Calculated properties

According to MS2, a sheet of tin(II) oxide has an ionization potential of 5.76 eV. At the GW (G0W0 from PBE) level, ScTaO4 (P-4m2) shows a calculated smallest direct gap of 4.355 eV. According to SevenNet-0 (machine-learned potential), AgCuSn2 (P-3m1) (remark: without LO-TO splitting) has a highest zone-center phonon frequency of 170 cm⁻¹. At the rev-vdW-DF2 level, TiMo3S4Se4 (Pmm2) (+2% biaxial strain in the (010) plane) shows a volume of 19.9 Å³ per atom. According to DFT (PBE), FeCoPdNi (Pmmm) has a volume of 12.3 Å³ per atom. According to optB88-vdW, zirconium(I) chloride (R-3m) has a mean Fermi velocity of 2.079 10⁵ m/s. At the DFT (PBE) level, Pb2SnTiO6 (P4mm) shows a lowest optical phonon at the zone centre (negative if imaginary) of 30.34 cm⁻¹, a mean electronic relative permittivity of 5.922, a long-wavelength refractive index (mean over directions) of 2.433 and a birefringence (extraordinary less ordinary index) of -0.103. In the lab, unstrained Ag3In (Pm-3m) shows a volume of 17.79 Å³/atom (diffraction). At the PET-OMAD-S (machine-learned potential) level, α′-Ag3In (Pm-3m) (-0.8% biaxial strain in the (111) plane) shows a volume of 17.6 Å³ per atom. According to GFN1-xTB (tight binding), TiMoSe4 (P-6m2) (-1.5% uniaxial strain along [0001]) (remark: doubtful: it relaxed to a cell whose proportions differ from the given one's by over 8%) has a density of states within about 0.2 eV of the Fermi level of 0.374 states/eV per atom, an energy relative to the unstrained cell of 1.343 meV/atom and a uniaxial stress, positive in tension of -1.308 GPa. In experiments on AgCl (Fm-3m), the shear modulus is 7.1 GPa and the Young's modulus is 20 GPa. According to DFT (PBEsol), silver monochloride (P63mc) has a shear modulus (Hill average) of 2.16 GPa, a Young's modulus (Hill average) of 6.37 GPa, an elastic constant C11 of 45.41 GPa, an elastic constant C12 of 40.97 GPa and an elastic constant C13 of 36.54 GPa. At the r2SCAN meta-GGA level, SnGe2SiO8 (Pmmm) (remark: doubtful: it includes the strain energy of another functional's geometry) shows a formation energy of -2.03 eV per atom. According to DFT (PBE), titanium(III) nitride (+1.6% uniaxial strain along [001], other dimensions held) has a density of states within about 0.2 eV of the Fermi level of 0.434 states/eV per atom, a mean Fermi velocity of 6.890 10⁵ m/s, an energy relative to the unstrained cell of 4.301 meV/atom and a uniaxial stress, positive in tension of 8.622 GPa. At the DFT (PBEsol) level, Li2MgPb (P63/mmc) shows a lattice constant a of 4.861 Å, a lattice constant c of 8.631 Å, a density of 4.614 g/cm³ and a mean distance to the nearest neighbour of 2.832 Å. Experimentally, CdS (F-43m) has a volume of 24.81 Å³/atom (diffraction). At the RPBE level, cadmium monosulfide (P63mc) shows a volume of 27.2 Å³ per atom. At the PBE+D3 level, Mg3Cd2Zn3O8 (P3m1) (+1.5% uniaxial strain along [1-100]) shows a hole mass (harmonic mean over directions) of 0.799 m_e. According to DFT (PBE), Ti4Mo4C5 (Cm) (-1% biaxial strain in the (010) plane) has a volume of 11.9 Å³ per atom. According to DFT (PBEsol), Fe2Co3Ag3 (P4mm) (+1.5% uniaxial strain along [001]) has a volume of 13.2 Å³ per atom. According to DFT (PBE), MgYAuPb (F-43m) (-1% biaxial strain in the (001) plane) has a volume of 23.5 Å³ per atom. At the DFT (PBEsol) level, Nb5N6 (P63/mcm) (+3% biaxial strain in the (0001) plane) shows a density of states within about 0.4 eV of the Fermi level of 0.328 states/eV per atom, an energy relative to the unstrained cell of 33.83 meV/atom and a mean in-plane stress, positive in tension of 15.88 GPa. Experiment gives unstrained HfO2 (phase not stated) a smallest direct gap of 5.9 eV. According to DFT (PBE), o-hafnium(IV) oxide (Pca21) (-2.4% uniaxial strain along [010], other dimensions held) has a calculated smallest direct gap of 4.529 eV. At the PET-OMat-S (machine-learned potential) level, Au3Sn (Pm-3m) shows a lowest optical phonon at the zone centre (negative if imaginary) of 31.68 cm⁻¹. According to DFT-LDA, a sheet of WMo3O12 (+1% biaxial strain in its plane) (remark: doubtful) has an electron affinity of 7.28 eV. According to HSEsol, a sheet of aurous bromide (+6% uniaxial strain in its plane, at right angles to a shortest lattice vector) has a calculated band gap of 3.05 eV. At the PET-OMAD-S (machine-learned potential) level, CuSiSb2 (P4/mmm) shows a volume of 19.5 Å³ per atom. Experimentally, unstrained GeO2 (P42/mnm) has a static permittivity of 14.5 (single crystal, in the basal plane, infrared reflectance). At the DFT (PBE) level, alpha-quartz germanium(IV) oxide (P3221) (-1.2% biaxial strain in the (0001) plane) shows a static dielectric constant of 6.4. According to revPBE, HfMoN2F2 (P-4m2) has a volume of 11.4 Å³ per atom. At the PBE+D3(BJ) level, Sn3SiO8 (Pmm2) shows a mean electron effective mass of 0.21 electron masses. According to DFT (PBEsol), Sc3InN4 (C2/m) (-1% biaxial strain in the (001) plane) has a hole mass (harmonic mean over directions) of 0.407 m_e, an energy relative to the unstrained cell of 3.487 meV/atom and a mean in-plane stress, positive in tension of -4.670 GPa. At the r2SCAN meta-GGA level, Sn2Ge5Si (P3m1) (+3.6% shear strain between [0001] and [11-20]) shows a mean distance to the nearest neighbour of 2.502 Å, a shortest distance from Si to its first shell of neighbours of 2.488 Å and a longest distance from Si to its first shell of neighbours of 2.612 Å. At the PET-OMat-S (machine-learned potential) level, CuPt-ordered InGaSb2 shows a shear modulus (Hill average) of 20.49 GPa, a Young's modulus (Hill average) of 52.39 GPa, an elastic constant C11 of 70.99 GPa, an elastic constant C12 of 26.80 GPa, an elastic constant C13 of 20.80 GPa and an elastic constant C33 of 75.75 GPa. At the PBE+D3(BJ) level, HfZrTa2Te8 (P2/m) (+1.2% uniaxial strain along [010]) shows a density of states within about 0.4 eV of the Fermi level of 0.478 states/eV per atom, an energy relative to the unstrained cell of 1.055 meV/atom and a uniaxial stress, positive in tension of 0.963 GPa. According to PET-OMat-S (machine-learned potential), Ti2RuNiSi2 (P21/m) has a formation energy of -0.81 eV per atom.